DFT results

compound; space group; system; method; result; lab value
rock-salt barium selenide; -; structure relaxed with r2SCAN+rVV10; B3LYP; calculated band gap 3.29 eV; band gap 3.6 eV
Yb; Fm-3m; -; BEEF-vdW; "longitudinal speed of sound 2.11 km/s; transverse speed of sound 1.27 km/s; Debye temperature 117 K"; "Yb (fcc, Fm-3m): longitudinal speed of sound 1820 m/s; Yb (phase not stated): Debye temperature 120 K (low temperature limit)"
cubic tin monotelluride; -; -; rev-vdW-DF2; volume 32.4 Å³ per atom; volume 31.11 Å³/atom (diffraction)
aragonite-type strontium carbonate; -; -; LAK; "lattice constant a 6.036 Å; lattice constant b 5.122 Å; lattice constant c 8.468 Å"; a = 5.11 Å (oP20, on the paper's own axes)
rock-salt strontium selenide; -; -; PBE0; formation energy -2.29 eV per atom; formation enthalpy -385.8 kJ/mol (298 K)
calcite-type vanadium borate; -; using the r2SCAN+U-optimized structure; G0W0@r²SCAN+U with spin-orbit coupling; calculated band gap 2.41 eV; -
tetragonal PdSe (palladium(II) selenide); P4₂/mbc; r2SCAN-optimized structure; HSE06 with spin-orbit coupling; calculated least direct gap 0.99 eV; -
tetragonal spinel lithium zinc niobate; -; -; DFT (r2SCAN); static dielectric constant 15.9; static permittivity 14.6 (powder, microwave resonance at 8.7 GHz)